GGA-PBEsol gives Li2AgCd (space group F-43m) a density of 5.762 g/cm³, a mean distance to the nearest neighbour of 2.798 Å, a lattice constant a of 6.463 Å and a mean distance from the Cd site to its 8 nearest neighbours of 2.798 Å.
rev-vdW-DF2 predicts that WCrS2Se2 (space group P3m1) has a formation energy of -0.69 eV/atom.
When SnS2 (P-3m1) is measured, the band gap is 2.1 eV (n-type). GW (G0W0 from PBE) predicts that 2H-SnS2 (space group P-3m1) (-0.8% biaxial strain in the (0001) plane) has a computed band gap of 2.16 eV.
In experiments on unstrained CuInO2 (R-3m), the volume is 13.60 Å³/atom (diffraction). PET-MAD-S 1.6 (machine-learned potential) predicts that delafossite CuInO2 (space group R-3m) (+1.6% biaxial strain in the (10-10) plane) has a volume of 13.9 Å³/atom.
As measured, InP (F-43m) has a = 5.869 Å (sphalerite, 298 K) and a density of 4.783 g/cm³ (zincblende). r²SCAN predicts that InP has a lattice constant a of 5.907 Å, a density of 4.698 g/cm³, a mean distance to the nearest neighbour of 2.558 Å and a shortest distance from In to another atom of 2.558 Å.
GGA-PBE predicts that Ag3Au3Sn2 (space group R3m) (on the lattice of Ag3Cu3Sn2) has a density of states within about 0.2 eV of the Fermi level of 0.245 states/eV per atom.
AM05 gives Mg5ZnO6 (space group C2/m) ((001)-plane biaxial strain: +2%, cell clamped out of plane) a mean electron effective mass of 0.30 m_e.
optB86b-vdW predicts that ordered Sn0.25Si0.75O2 (space group P-4) (in the unit cell of GeSi3O8) has a computed smallest direct gap of 4.030 eV.
PET-OMat-S (machine-learned potential) predicts that ordered MgBeTe0.5Se1.5 (space group R3m) has a bulk modulus of 49 GPa.
GGA-PBE gives PbMg2SSe2 (space group P-3m1) a bulk modulus of 58 GPa.
GGA-PBE gives ScGaO3 (space group R32) (ε_biax = +2.4% in the (0001) plane) a volume of 11.3 Å³/atom.
HSE06+D3(BJ) gives In5AlP2As4 (space group Cm) a computed band gap of 0.78 eV.
GGA-PBEsol predicts that orthorhombic MgSiN2 (space group Pna21) (ε_biax = +1.2% in the (010) plane) has an energy relative to the unstrained cell of 2.678 meV/atom and a mean in-plane stress, positive in tension of 3.365 GPa.
AM05 predicts that PtLiSi (space group F-43m) (ε_biax = +2% in the (001) plane) has a density of states within about 0.2 eV of the Fermi level of 0.440 states/eV per atom, a mean Fermi velocity of 8.246 10⁵ m/s, an energy relative to the unstrained cell of 3.775 meV/atom and a mean in-plane stress, positive in tension of 2.030 GPa.
GGA-PBE predicts that ordered Ga0.875Al0.125N (space group P3m1) ((0001)-plane biaxial strain: +2%, cell clamped out of plane) has a computed smallest direct gap of 1.867 eV.
PW91 gives Ge2Bi2Te5 (space group Cm) (+2% biaxial strain in the (100) plane, other dimensions held) a computed band gap of 0.28 eV.
GGA-PBEsol gives TaNi3 (space group I4/mmm) (in the unit cell of TaPd3) a net magnetic moment of 0.00 μB/atom.
HSE06@PBE gives ordered Ga0.5Al0.5P0.5Sb0.5 (space group Pmm2) a computed band gap of 0.88 eV.
rev-vdW-DF2 predicts that TiSnTe4 (space group P2/m) has a mean distance from the Ti site to its 6 nearest neighbours of 2.777 Å.
PBE+D3(BJ) predicts that Hf2S3Se (space group P3m1) (+1.12% shear strain between [0001] and [11-20]) has a mean distance to the nearest neighbour of 2.562 Å, a shortest distance from Hf to its first shell of neighbours of 2.532 Å and a longest distance from Hf to its first shell of neighbours of 2.669 Å.
r²SCAN predicts that Na2SrSnS4 (space group I-42m) has a hole mass (harmonic mean over directions) of 1.301 m_e.
LDA predicts that L12 LiAl3 has a density of states within about 0.2 eV of the Fermi level of 0.308 states/eV per atom and a mean Fermi velocity of 12.07 10⁵ m/s.
GFN1-xTB (tight binding) predicts that Ge15Si (space group P3m1) (-1.2% biaxial strain in the (0001) plane) has an energy relative to the unstrained cell of 3.190 meV/atom and a mean in-plane stress, positive in tension of -1.764 GPa.
GGA-PBEsol predicts that ordered Sn0.5Si0.5O2 (space group P2) (under uniaxial strain of -0.75% in the [010] direction) has an energy relative to the unstrained cell of 0.174 meV/atom and a uniaxial stress, positive in tension of -0.209 GPa.